First-principles data

Within HSE12, Hf3In4 (space group P4/mbm) is found to have a calculated band gap of 0.00 eV.
Within HSE, the (110) facet of TaCoNiAl intermetallic (space group F-43m) (film thickness 4.2 Å) is found to have a calculated band gap of 0.00 eV.
Within HSE, the (110) surface of GaVO4 (space group Cmcm) (4.6 Å film) is found to have a calculated band gap of 4.03 eV.
Within HSE, a sheet of NiRe2O8 (space group P-3m1) (2 layers) is found to have a calculated band gap of 4.98 eV.
Within HSE12s, Rh4Co6NiRu (space group P-1) (remark: doubtful: the cell isn't fully relaxed) is found to have a calculated band gap of 0.00 eV.
Within HSE06+D3, a 2D sheet of magnesium lead iodide MgPb2I6 (space group C2/m) (layer count 1) is found to have a calculated band gap of 3.35 eV.
Within GGA-PBEsol, TlSbF6(100) surface (space group C2/m) (film thickness 7.6 Å) is found to have a calculated band gap of 4.51 eV.
Within HSE, the (010) facet of PdNiAu2Sn6 intermetallic (space group P21/c) (film thickness 9.6 Å) is found to have a calculated band gap of 0.00 eV.
Within r2SCAN-L, NbRu2Zn intermetallic (space group Immm) is found to have a calculated band gap of 0.00 eV.
Within r²SCAN, the (100) facet of barium scandium oxide Ba2ScO4 (space group I4/mmm) (film thickness 10.3 Å) is found to have a calculated band gap of 0.00 eV.
Ta2Pd intermetallic (space group Fmmm) was studied in HSE12, where its calculated band gap equals 0.00 eV.
Within HSE, the (110) surface of Y3Au2Ga (space group P4/mmm) (7.5 Å film) is found to have a calculated band gap of 0.00 eV.
Within HSE, Y2Se3S (space group P1) is found to have a calculated band gap of 2.40 eV.
Within HSE, the yttrium silver telluride YAgTe2 (space group P-421m) is found to have a calculated band gap of 1.49 eV.
A sheet of W3Mo2S10 (space group Cm) (1 layer) was studied in HISS, where its calculated band gap equals 2.26 eV.
Cu2AgAsS4 (space group C2) was studied in GGA-PBEsol, where its calculated band gap equals 0.00 eV.
The (10-10) facet of cesium bismuth fluoride Cs2BiF6 (space group P-3m1) (film thickness 22.4 Å) was studied in HISS, where its calculated band gap equals 0.00 eV.
The (10-10) surface of PbAl2ZrO6 (space group P-3m1) (9.0 Å film) was studied in HSEsol, where its calculated band gap equals 3.43 eV.
Within HSE, the (111) facet of rubidium zirconium bromide Rb2ZrBr6 (space group Fm-3m) (film thickness 6.1 Å) is found to have a calculated band gap of 4.11 eV.
The (110) surface of SrY4Rh5 (space group P4/mmm) (7.2 Å film) was studied in HSE, where its calculated band gap equals 0.00 eV.
Within HSE03, the (001) surface of ScPtGe (space group Pnma) (3.7 Å film) is found to have a calculated band gap of 0.00 eV.
The (101) facet of Ti4CoBi2 intermetallic (space group I4/mcm) (film thickness 8.7 Å) was studied in LDA, where its calculated band gap equals 0.00 eV.
Within HSE, the (100) facet of titanium niobium arsenide TiNb2As (space group I-4) (film thickness 10.2 Å) is found to have a calculated band gap of 0.00 eV.
Within r²SCAN, the barium rhodium palladium antimonide BaRhPdSb2 (space group P4/nmm) is found to have a calculated band gap of 0.00 eV.
SrCaCu4O4 (space group I-4m2) was studied in HSE, where its calculated band gap equals 2.96 eV.
Within r²SCAN, the (110) surface of Ti2NbCN2 (space group I4/mmm) (8.6 Å film) is found to have a calculated band gap of 0.00 eV.
The (110) surface of Pd2NiAu (space group P4/mmm) (5.9 Å film) was studied in HSE12, where its calculated band gap equals 0.00 eV.
A slab model of the (101) surface of Ag6Al intermetallic (~9 Å slab cut parallel to {771} of the cubic parent structure, with Au occupying the outermost Ag sites) was studied in HSE, where its calculated band gap equals 0.00 eV.
A slab model of the (100) surface of FePd2Cu intermetallic (~8 Å slab cut parallel to the {110} planes of the tetragonal parent structure) was studied in r²SCAN, where its calculated band gap equals 0.00 eV.
Within HSE, the (10-10) facet of gold bismuth antimonide Au3Bi5Sb (space group P31m) (film thickness 17.6 Å) is found to have a calculated band gap of 0.00 eV.
Within PBE0@PBE, a 2D sheet of 1T-HfSe2 (space group P-3m1) (2-layer) is found to have a calculated band gap of 2.03 eV. Experimentally, bulk HfSe2 (P-3m1) has a band gap of 1.1 eV.
The (10-10) facet of iron aluminum germanide FeAl6Ge2 (space group P-62m) (film thickness 5.8 Å) was studied in r2SCAN+rVV10, where its calculated band gap equals 0.00 eV.